Formula  Space group  System  Method  Remark  Result  experimental value
MoTe2  -  sheet  WC+SOC  -  calculated band-gap energy 1.0 eV  -
spinel FeCr2S4  Fd-3m  external pressure of 8 GPa  vdW-DF-cx  -  near-Fermi-level density of states (DOS, window half-width ≈ 0.4 eV) 0.520 states/eV per atom; spin polarisation near the Fermi level 74.72 %; maximum spin magnetic moment on a single atom 2.729 μB  FeCr2S4 (Fd-3m) at ambient pressure: ordered moment 4.2 μB (powder, for Fe, neutron diffraction)
MgCd2SeTe2  P3m1  -  GGA-PBE  -  effective mass of electrons 0.08 m_e  -
MnCoNi2  Pmmm  -  GGA-PBE  -  a 2.556 Å; length of lattice vector b 3.549 Å; lattice constant c 5.053 Å; ρ 8.378 g/cm³; average nearest-neighbor distance ⟨d_NN⟩ 2.481 Å; minimum distance from Co to its nearest neighbors 2.506 Å  -
GeSSe  -  nanosheet  GGA-PBEsol  doubtful  work function φ 5.9 eV  -
Ni2AuCuSn4  P2/m  -  GGA-PBE  -  near-Fermi-level density of states (DOS, window half-width ≈ 0.2 eV) 0.432 states/eV per atom  -
Li2MgTl  Fm-3m  -  GGA-PBE  -  atomic volume 19 Å3/atom  volume 19.68 Å³/atom (diffraction)
GaAlAsSb  P3m1  ε = +1.6% along [0001], all other strain components zero  GGA-PBE  doubtful: the gap is so narrow that the bands may be crossed or inverted  calculated band-gap energy 0.1 eV  -
HfTiWN3  P3m1  -  GGA-PBE  -  atomic volume 11 Å3/atom  -
AgIn  P3m1  -  PW91  -  atomic volume 22 Å3/atom  -
Mg2CdZn5O8  R3m  (0001) biaxial strain, ε = +0.75%  GGA-PBEsol  -  calculated band-gap energy 0.3 eV  -
Zr2TiSiO8  I-4m2  (001) biaxial strain, ε = -2%  MACE-MPA-0 (machine-learned potential)  -  strain energy E_s 10.11 meV atom⁻¹; average in-plane stress (σ_xx + σ_yy)/2 (tensile > 0) -6.966 GPa  -